DFT results

Compound & Space group & System & experimental value & Theory & Remark & Result \\
\hline
Al$_{3}$B$_{3}$N$_{4}$As$_{2}$ & P3m1, trigonal & (0001)-plane biaxial strain: -1.5%, cell clamped out of plane & - & rev-vdW-DF2 & - & computed band-gap energy 0.00 eV \\
Ag$_{3}$SiTe$_{4}$ & I$\bar{4}$2m, tetragonal & - & - & PET-OMat-S (machine-learned potential) & without LO-TO splitting & ω$_{max}$(Γ) 312 1/cm \\
YPd$_{5}$Al$_{4}$ & P4/mmm, tetragonal & uniaxially strained by -1.5% along [100] & - & HISS & - & computed band-gap energy 0.00 eV \\
HfNiGe & P-62m & - & - & PET-OMat-S (machine-learned potential) & - & mean atomic volume 15.4 Å³/atom \\
Li$_{3}$NbSeTe$_{3}$ & R3m, rhombohedral & - & - & vdW-DF3-opt2 & - & reciprocal of the direction-averaged inverse hole effective mass 0.997 m0 \\
CaH2 & P42/mnm & - & CaH2 (Pnma): volume 12.25 Å³/atom (150 K, diffraction) & SevenNet-l3i5 (machine-learned potential) & - & mean atomic volume 15.8 Å³/atom \\
Cs2NaLi2Br5 & P1 & -1.5% uniaxial strain along [100] & - & HSE12 & - & computed minimum direct band gap 5.828 eV \\
TiMnPdCd & Pmmm, orthorhombic & (010)-plane biaxial strain: +1.5%, cell clamped out of plane & - & r2SCAN & doubtful & total magnetic moment per atom 0.40 μ_B/atom \\